Simulation summary

formula	symmetry	system	method	remark	result	measured
NaCl-type BaSe(001) surface	-	t_film = 13.1 Å	HSE06@PBE	-	calculated band gap 2.72 eV	bulk BaSe (NaCl type, Fm-3m): band gap 3.42 eV (single crystal, 2 K, indirect, X conduction band to Gamma valence band)
WNbS2Se2	P-6m2	sulfur-site antimony (Sb_{S}), 25% Sb substitution	LDA	-	density of states within about 0.4 eV of the Fermi level 0.392 states/eV per atom	-
ScAg2	-	(001) film, about 14 Å thick, with Cu for the outermost Ag	PW91	-	work function 4.37 eV	-
Ni2B	I4/mcm	(101) surface, 6.5 Å film	LDA	doubtful: it includes the strain energy of another functional's geometry	surface energy 3.18 J/m²	-
BN	P-6m2	S substituting for N (site 1 of 2), 1 in 18	rev-vdW-DF2	-	substitution energy 6.73 eV	-
ordered Ta0.5Nb0.5N	P-6m2	-	PBE	-	density of states within about 0.4 eV of the Fermi level 0.087 states/eV per atom	-
AlGa2In3P6	P3m1	gallium-site lead (Pb_{Ga}) (site 1 of 2), site fraction 1/6	r2SCAN	-	lattice constant a 4.055 Å; lattice constant c 19.81 Å; mean distance from the doped site to its 4 nearest neighbours 2.713 Å; change in volume per atom 2.389 %	-
β-InSe	-	isolated sheet, 3-layer	HSE06@PBE	-	calculated smallest direct gap 1.448 eV	bulk InSe (P63/mmc): band gap 1.28 eV
In2Ga4P3As3	P3m1	Sn substituting for In (next to 4 As), 1 in 6	PBE	doubtful	substitution energy 0.71 eV	-
FeBi2LaO6	R3	neutral bismuth vacancy (V_{Bi}) (site 1 of 2), 30-atom host supercell, chemical potentials taken from the elemental phases	PBEsol	-	formation energy 2.94 eV	-
CuPt-ordered GaAs0.5Sb0.5(11-20) surface	R3m	t_film = 4.2 Å	PBE	-	electron affinity 3.83 eV	-
Ga2InSc3N6	C2	-	PBE	-	volume 11.3 Å³ per atom	-
delta′-NbN(10-10) surface	-	t_film = 10.2 Å	PBEsol	-	density of states within about 0.2 eV of the Fermi level 0.503 states/eV per atom	-
CoSi2	-	(111)-cut slab, approx. thickness 9 Å, Fe instead of the outermost Si	PBE	-	magnetic moment 0.70 μB per atom	-
SnVNb2O8	Imm2	-	PBEsol	-	calculated band gap 0.00 eV	-
GeSi2	P3m1	silicon-site aluminum (Al_{Si}) (next to 4 Si), site fraction 1/16	HSE06	-	calculated widest gap near the Fermi level 0.904 eV; calculated gap between filled and empty levels 0.000 eV	-
monoclinic AlGaO3	C2/m	-	revPBE+D3	-	volume 10.1 Å³ per atom	-
InCu2ScO4	P-3m1	copper-site zinc (Zn_{Cu}), 12.5% Zn substitution	PBE	-	lattice constant a 3.297 Å; lattice constant c 11.66 Å; mean distance from the doped site to its 2 nearest neighbours 1.918 Å; change in volume per atom 0.859 %	-
NiIrTi2Si2	Pmn21	-	MACE-MPA-0 (machine-learned potential)	-	lowest optical phonon at the zone centre (negative if imaginary) 91.88 cm⁻¹	-
Te5Se	C2	-	PBE	-	volume 33.9 Å³ per atom	-
MoW5	Cmmm	-	PET-MAD-S 1.6 (machine-learned potential)	-	volume 15.9 Å³ per atom	-
CaCH2O3Cl	C2/m	neutral chlorine vacancy (V_{Cl}), cell size N_atoms = 32	r2SCAN	-	calculated widest gap near the Fermi level 3.378 eV; calculated gap between filled and empty levels 0.032 eV	-
Mo2WNbS8	P1	sulfur-site arsenic (As_{S}) (site 5 of 8), site fraction 1/24	PBE+D3(BJ)	doubtful	density of states within about 0.4 eV of the Fermi level 0.299 states/eV per atom	-
Zr4CAs4(100) surface	I4/mmm	t_film = 4.6 Å	PBEsol	-	surface energy 0.69 J/m²	-
Ti2Ni2PtSi	P21/m	-	PBE	-	calculated band gap 0.00 eV	-
ScCuAsCl	R3m	-	PBE+D3(BJ)	-	lattice constant a 3.840 Å; lattice constant c 20.77 Å; density 4.110 g/cm³; mean distance to the nearest neighbour 2.456 Å; mean spacing of the layers 6.924 Å	-
cubic ScN	-	-	LDA	-	volume 10.9 Å³ per atom	volume 11.46 Å³/atom (diffraction)
PbZrLi4O6	C2	-	HSE06	doubtful: it includes the strain energy of another functional's geometry	energy of mixing from Li2ZrO3 and Li2PbO3 in the C2/c structure 16.09 meV/atom	-
ordered Sc0.6Al0.4N(001) surface	Immm	t_film = 7.6 Å	PBEsol	-	mean distance to the nearest neighbour 2.054 Å; distance between the film's outermost nuclei 5.916 Å; shortest distance between two atoms 1.982 Å	-
InAl2Y3N6	P31m	neutral nitrogen vacancy (V_{N}) (next to 1 In and 3 Y), cell size N_atoms = 36	PBEsol	doubtful: the moment doesn't fit the electron count, so bands are partly filled on this k-mesh	net spin moment of the cell 0.860 μB; largest spin moment on one atom 0.067 μB	-
Cu2AgNaBa2O4	P-1	copper-site lead (Pb_{Cu}) (6-fold site), site fraction 1/6	r2SCAN	doubtful: it includes the strain energy of another functional's geometry	substitution energy 1.18 eV	-
ScAl2Ga3As6	P31m	Mg substituting for Al, 1 in 6	revPBE	doubtful: it includes the strain energy of another functional's geometry	substitution energy 0.98 eV	-